First-principles data

compound, symmetry, functional, result, experiment
Mn5Co6Al, Cmmm, r²SCAN, plasma frequency 2.89 eV; rms Fermi velocity ⟨v_F²⟩^(1/2) 2.52 ×10⁵ m/s; ρλ 17.1 ×10⁻¹⁶ Ω m²; lowest free-carrier plasma energy 2.70 eV; largest intraband plasma frequency 3.13 eV; product of bulk resistivity and mean free path (ρ_0λ) along the optimal axis 14.9 ×10⁻¹⁶ Ω m², -
SrMnO3 (strontium manganese trioxide), C2/c, r²SCAN+U, principal component of the electric field gradient at the strontium site 4.88 ×10²¹ V/m²; electric field gradient asymmetry η at the strontium nucleus 0.37; unsigned quadrupole coupling constant (QCC) of Sr 36.0 MHz; highest ν_NQR(Sr) 5.94 MHz; principal component of the electric field gradient at the manganese site -2.59 ×10²¹ V/m²; electric field gradient asymmetry η at the manganese nucleus 0.80, -
CdO, P63/m, r²SCAN, "hole effective mass in the ab plane 3.6 m0; m*_h,∥c 0.38 m0", -
C8H10Br2MnN4O2, C2/c, r²SCAN+rVV10, Néel transition temperature 6.3 K; T_MF 17 K; T_CW -17 K; magnon band width 1.8 meV; maximum magnon velocity 1.3 km s⁻¹; min. magnon speed 0.33 km s⁻¹, -
PdZrF6, R-3, r²SCAN, principal component of the electric field gradient at the zirconium site -1.25 ×10²¹ V/m²; electric field gradient asymmetry η at the zirconium nucleus 0.05; unsigned quadrupole coupling constant (QCC) of Zr 5.31 MHz; highest ν_NQR(Zr) 1.59 MHz; principal component of the electric field gradient at the fluorine site 8.13 ×10²¹ V/m²; electric field gradient asymmetry η at the fluorine nucleus 0.17, -
Gd2CI2, P-3m1, r²SCAN+rVV10, ΔE_f -1.13 eV/atom, -
CdAl2Se4, Fd-3m, r²SCAN, atomic volume 22.9 A^3/atom, CdAl2Se4 (I-4): volume = 25.20 Å³/atom (diffraction)
Tl2Ga2Te3, C2/m, r²SCAN+rVV10, Te 5s orbital occupancy per atom 1.7; occupied Te 5s band centre relative to E_F -11.88 eV; Te 5p orbital occupancy per atom 4.3; occupied Te 5p band centre relative to E_F -3.28 eV, -
Zr6CoNi, I4/mmm, r²SCAN, CIE L* 81; a* (CIELAB colour) 2; b* (CIELAB color) 5; C* 5, -
YCu2F6, C2/m, HSE06, calculated band gap 0.00 eV, -
Na2In(CO3)(PO4), P21/m, r²SCAN, nearest-neighbour bond length d(C–O) 1.25 Å; nearest-neighbour bond length d(P–O) 1.53 Å; nearest-neighbour bond length d(In–O) 2.12 Å; nearest-neighbour bond length d(Na–O) 2.24 Å, -
La7AgMn8O24, Pm-3m, HSE06, largest unsigned sphere-projected magnetic moment among manganese sites 3.28 μB, -
GaZr4Se8, R-3m, r²SCAN+rVV10, ⟨ε_2^inter⟩ (800–2500 nm) 3.2, -
CaSnF6, P312, HSE06, calculated band gap 8.04 eV, -
MgFe3Cr2V(PO4)6, P1, HSE06, largest unsigned sphere-projected magnetic moment among iron sites 4.03 μB; largest unsigned sphere-projected magnetic moment among chromium sites 3.20 μB; largest unsigned sphere-projected magnetic moment among vanadium sites 1.50 μB; largest unsigned sphere-projected magnetic moment among oxygen sites 0.12 μB, -
Ba2Co(PO4)2, P21/c, r²SCAN+U, avg. Bader vol. (Ba) 25.0 Å3; avg. Bader vol. (Co) 9.6 Å3; avg. Bader vol. (P) 2.8 Å3; avg. Bader vol. (O) 15.7 Å3, -